Crystal	Space group	System	Method	Remark	Result	expt.
Ba2AuP	Fm-3m	-	RPA@r²SCAN	-	E<sub>f</sub> -1.0 eV atom⁻¹	-
Cs<sub>2</sub>CaCdSb<sub>2</sub> (cesium calcium cadmium antimonide)	P-4m2, tetragonal	-	DFT-PBEsol	doubtful	total (electronic + ionic) dielectric constant 13	-
CoNiCuSn2	P3m1	-	DFT-PBEsol	without LO-TO splitting	ω<sub>max</sub>(Γ) 272 cm⁻¹	-
CaZnO<sub>2</sub> (calcium zinc oxide)	P4/mmm, tetragonal	-	r²SCAN+rVV10	-	volume per atom 12 Å³ per atom	-
cubic Ca<sub>2</sub>Si	-	-	PET-OMat-S (machine-learned potential)	-	E<sub>f</sub> -0.4 eV atom⁻¹	Ca2Si (Pnma): formation enthalpy -168 kJ/mol (powder, 298 K, Knudsen effusion mass spectrometry and microbalance)
MgHgS2	I-42d	-	MACE-MPA-0 (machine-learned potential)	-	modulus of rigidity (Hill average) 17.85 GPa; Young's modulus E in the Hill approximation 48.00 GPa; elastic stiffness constant C<sub>11</sub> 63.50 GPa; elastic stiffness constant C<sub>12</sub> 44.30 GPa; elastic stiffness constant C<sub>13</sub> 45.73 GPa; elastic stiffness constant C<sub>33</sub> 66.04 GPa	-
GeBiTe<sub>2</sub>Se	C2, monoclinic	ε<sub>biax</sub> = +1% in the (001) plane, all other strains zero	HSE06+D3(BJ)	without LO-TO splitting	ω<sub>max</sub>(Γ) 311 cm⁻¹	-
Ag<sub>2</sub>In<sub>2</sub>SeS<sub>3</sub>	Pm, monoclinic	-	PET-OMat-S (machine-learned potential)	-	volume per atom 27 Å³ per atom	-
ScIn<sub>2</sub>AlN<sub>4</sub> (scandium indium aluminum nitride)	R-3m, rhombohedral	+2.4% (0001) biaxial strain	DFT-PBEsol	-	strain energy 17.16 meV per atom; mean in-plane stress (negative in compression) 10.16 GPa	-
Cs<sub>4</sub>Pt<sub>2</sub>S<sub>2</sub>TeSe	Cm, monoclinic	pressurized to 2 GPa	DFT-r2SCAN	without LO-TO splitting	ω<sub>max</sub>(Γ) 316 cm⁻¹	-
NaGeSb	P6<sub>3</sub>mc, hexagonal	+2% (0001) biaxial strain	DFT-PBEsol	-	strain energy 4.531 meV per atom; mean in-plane stress (negative in compression) 1.319 GPa	-
InAl<sub>3</sub>AsPSb<sub>2</sub>	Cm, monoclinic	-	SCAN+rVV10	-	hole effective mass (harmonic mean over directions) 0.230 m_e; alloy formation enthalpy from the Cm parent compounds InAl<sub>3</sub>As<sub>2</sub>Sb<sub>2</sub> and InAl<sub>3</sub>P<sub>2</sub>Sb<sub>2</sub> 5.172 meV per atom	-
HfTiNb<sub>2</sub>Ge<sub>2</sub> (hafnium titanium niobium germanide)	I4mm, tetragonal	-	DFT-PBEsol	-	electronic density of states near the Fermi level (within about 0.2 eV) 0.501 states/eV per atom; modulus of rigidity (Hill average) 54.16 GPa; Young's modulus E in the Hill approximation 145.8 GPa; elastic stiffness constant C<sub>11</sub> 194.4 GPa; elastic stiffness constant C<sub>12</sub> 176.7 GPa; elastic stiffness constant C<sub>13</sub> 89.88 GPa	-
SrMg5P4	P-3m1	-	DFT-PBEsol	-	hole effective mass (harmonic mean over directions) 0.303 m_e; modulus of rigidity (Hill average) 34.43 GPa; Young's modulus E in the Hill approximation 86.91 GPa; elastic stiffness constant C<sub>11</sub> 111.7 GPa; elastic stiffness constant C<sub>12</sub> 49.38 GPa	-
V6AlGe	Amm2	-	PET-OMat-S (machine-learned potential)	-	modulus of rigidity (Hill average) 60.43 GPa; Young's modulus E in the Hill approximation 161.4 GPa; Hill-averaged Poisson ratio 0.335; polycrystalline longitudinal sound velocity 6.311 km s⁻¹; transverse sound velocity v<sub>t</sub> of the polycrystalline aggregate 3.143 km s⁻¹; Debye temperature Θ<sub>D</sub> from the average sound velocity 438.2 K	-
Na2BrCl	Cmmm	-	AM05	-	volume per atom 35 Å³ per atom	-
ZrPbPtS<sub>6</sub> (zirconium lead platinum sulfide)	P3m1, trigonal	fixed ZrSnPtS<sub>6</sub> cell	rVV10	-	theoretical band-gap energy 0.2 eV	-
CaCuGa<sub>2</sub>Si (calcium copper gallium silicide)	Imm2, orthorhombic	-	DFT-r2SCAN	doubtful: two programs disagree under PBEsol	c-axis length 10.54 Å; ⟨d<sub>NN</sub>⟩ 2.582 Å	-
SrCa<sub>2</sub>As<sub>2</sub> (strontium calcium arsenide)	P-3m1, trigonal	-	optB88-vdW	-	bulk modulus K 39 GPa	-
LaInSeS	Pm, monoclinic	fixed LaAlSeS cell	LC-ωPBE+SOC	-	theoretical min. direct gap 5.621 eV	-
LuPd<sub>4</sub>In intermetallic	F-43m, cubic	-	DFT-PBEsol	-	lowest zone-centre optic mode frequency (negative when imaginary) -60.79 cm⁻¹	-
ordered GaP<sub>0.75</sub>As<sub>0.25</sub>	Amm2, orthorhombic	-	optB86b-vdW	-	E<sub>f</sub> -0.4 eV atom⁻¹	-
ZrSiO<sub>4</sub>	P4/nbm, tetragonal	-	PET-MAD-S 1.6+D3(BJ) (machine-learned potential)	-	volume per atom 10 Å³ per atom	ZrSiO4 (I41/amd): volume 10.90 Å³/atom (diffraction)
Ni4MnCu3	Fmm2	-	DFT-r2SCAN	-	volume per atom 11 Å³ per atom	-
Ba<sub>3</sub>Lu<sub>4</sub>O<sub>9</sub> (barium lutetium oxide)	R32, rhombohedral	-1% (0001) biaxial strain	DFT-PBEsol	-	volume per atom 16 Å³ per atom	unstrained Ba3Lu4O9 (R3): volume 16.24 Å³/atom (diffraction)
Cs2HgGeS4	C2	-	LAK	-	hole effective mass (harmonic mean over directions) 2.963 m_e	-
Ta<sub>2</sub>O<sub>5</sub> (tantalum oxide)	Pmmn, orthorhombic	-	r²SCAN+rVV10	-	theoretical band-gap energy 2.8 eV	Ta2O5 (phase not stated): band gap 4.0 eV (n-type)
Cd<sub>2</sub>Zn<sub>5</sub>S<sub>7</sub> (cadmium zinc sulfide)	R3m, rhombohedral	-	DFT-PBEsol	-	zero-frequency electronic refractive index (directional average) 2.487	-
Hf<sub>3</sub>NbAl<sub>2</sub> intermetallic	C2/m, monoclinic	-	r²SCAN-L	-	electronic density of states near the Fermi level (within about 0.4 eV) 0.798 states/eV per atom	-
YZnSn2	P4/nmm	+1% biaxial strain in the (001) plane	TM	-	electronic density of states near the Fermi level (within about 0.2 eV) 0.415 states/eV per atom	-
MoSn2	I4/mcm	-	PET-OMat-S (machine-learned potential)	-	elastic stiffness constant C<sub>44</sub> 56.83 GPa; Hill-averaged Poisson ratio 0.234; polycrystalline longitudinal sound velocity 4.951 km s⁻¹; transverse sound velocity v<sub>t</sub> of the polycrystalline aggregate 2.916 km s⁻¹; Debye temperature Θ<sub>D</sub> from the average sound velocity 348.4 K	-
ZnHfN2	P3m1	-	DFT-r2SCAN	-	lowest zone-centre optic mode frequency (negative when imaginary) 89.25 cm⁻¹	-